GaInPdBa in R3m was studied in r²SCAN, where its Vzz(Ba) equals -9.41 ×10²¹ V/m², its asymmetry parameter η of the Ba EFG tensor equals 0.00, its unsigned quadrupole coupling constant (QCC) of Ba equals 53.7 MHz, its maximum barium nuclear quadrupole resonance (NQR) frequency equals 26.8 MHz, its Vzz(Pd) equals 8.56 ×10²¹ V/m² and its asymmetry parameter η of the Pd EFG tensor equals 0.00.

Within r²SCAN+U, CuZnSe2O6 in P21/c is found to have an occupation n_3d per Cu atom of 9.2, a Cu 3d-band center vs. VBM (occupied states) of -3.38 eV, an occupation n_3d per Zn atom of 9.9, a Zn 3d-band center vs. VBM (occupied states) of -4.74 eV, an occupation n_4p per Se atom of 2.1 and a Se 4p-band center vs. VBM (occupied states) of -4.91 eV.

InPt4Er in F-43m was studied in r²SCAN, where its Vzz(Er) equals 0.00 ×10²¹ V/m² and its Vzz(In) equals 0.00 ×10²¹ V/m².

Within r²SCAN+U, iron(III) metaphosphate (FeP3O9) in P212121 is found to have an atomic volume of 11.7 Å³ per atom. As measured, FeP3O9 (Cc) has a volume of 12.08 Å³/atom (diffraction).

RhFe2Li3O6 in C2/m was studied in r²SCAN+U, where its nearest-neighbour bond length d(Fe–O) equals 2.04 angstrom, its nearest-neighbour bond length d(Rh–O) equals 2.06 angstrom and its nearest-neighbour bond length d(Li–O) equals 2.12 angstrom.

Within r²SCAN+U, VIn2O5 in Pna21 is found to have a Vzz(V) of 5.46 ×10²¹ V/m², an asymmetry parameter η of the V EFG tensor of 0.44, an unsigned quadrupole coupling constant (QCC) of V of 6.87 MHz and a maximum vanadium nuclear quadrupole resonance (NQR) frequency of 1.44 MHz.

Within r²SCAN, GaZn3Hf2 in Fmmm is found to have an occupation n_5d per Hf atom of 3.5, an EF-referenced center of mass of the occupied Hf 5d partial DOS of -2.15 eV, an occupation n_3d per Zn atom of 9.9, an EF-referenced center of mass of the occupied Zn 3d partial DOS of -7.50 eV, an occupation n_4s per Ga atom of 1.2 and an EF-referenced center of mass of the occupied Ga 4s partial DOS of -7.25 eV.

Y3AlC in Pm-3m was studied in r²SCAN, where its occupation n_4d per Y atom equals 1.9, its EF-referenced center of mass of the occupied Y 4d partial DOS equals -1.69 eV, its occupation n_3p per Al atom equals 2.6, its EF-referenced center of mass of the occupied Al 3p partial DOS equals -1.00 eV, its occupation n_2p per C atom equals 3.4 and its EF-referenced center of mass of the occupied C 2p partial DOS equals -1.85 eV.